{"formula": "Cu2V6O15", "sg": "P-1, triclinic", "xc": "r2SCAN+DMFT at 600 K, paramagnetic", "instantaneous local moment by DMFT [μB]": 1.577, "lasting local moment by DMFT [μB]": 0.59, "paramagnet's gap by DMFT [eV]": 0.0}
{"formula": "GdAgTe2", "sg": "P-42_1m, tetragonal", "xc": "HSE06 hybrid DFT", "volume [Å³/atom]": 30.6}
{"formula": "Sr3Al2As4", "sg": "C2/c", "xc": "r2SCAN+rVV10", "volume [Å³/atom]": 26.6}
{"formula": "urea (CH4ON2)", "experiment": "optical gap = 6.18 eV (optical data)", "xc": "HSE06 hybrid DFT", "calculated least direct gap [eV]": 6.65}
{"formula": "monoclinic Sr2SiO4", "xc": "HSE06 hybrid DFT", "calculated least direct gap [eV]": 6.37}
{"formula": "Ca3FeO6", "sg": "R-3, rhombohedral", "xc": "r2SCANh", "energy of formation [eV/atom]": -2.28}
{"formula": "Cs2ZrSe3", "sg": "Cmcm, orthorhombic", "xc": "HSE06, with r2SCAN's spin-orbit correction", "calculated band gap in the cell [eV]": 2.12}
{"formula": "CsCoF6", "sg": "R-3m", "xc": "HSE06 hybrid DFT", "volume [Å³/atom]": 18.7}
{"formula": "LiSrB3S6", "sg": "Cc", "case": "(10-1) surface", "xc": "r2SCAN+rVV10", "surface energy [J/m2]": 0.46}
{"formula": "LiCuO", "sg": "I4/mmm, tetragonal", "case": "(210) slab", "xc": "r2SCAN meta-GGA", "surface energy [J/m2]": 0.63}
{"formula": "Mn6Si2B", "sg": "P-62m, hexagonal", "xc": "r2SCAN+DMFT at 600 K with a fixed double counting, paramagnetic", "paramagnet's gap by DMFT [eV]": 0.0, "largest instantaneous local moment along one axis by DMFT [μB]": 2.76, "lasting local moment by DMFT [μB]": 2.23}
{"formula": "LiSb3O4Cl2", "sg": "Amm2, orthorhombic", "case": "(113) slab", "xc": "r2SCAN+rVV10", "surface energy [J/m2]": 0.59}